Formula	Space group	Case	expt.	Functional	V/N [A^3/atom]
cubic HgF2	-	-	volume 14.17 Å³/atom (diffraction)	LDA	13.2
β-Cu2BaS2	-	ε_biax = +3% in the (001) plane	unstrained Cu2BaS2 (Pnma): volume 19.67 Å³/atom (diffraction)	AM05	19.2
A15 V3Si	Pm-3n	-	volume 13.03 Å³/atom (diffraction)	PBEsol	12.5
NaCl-type RbH	-	-	volume 27.35 Å³/atom (298 K, diffraction)	rSCAN	26.7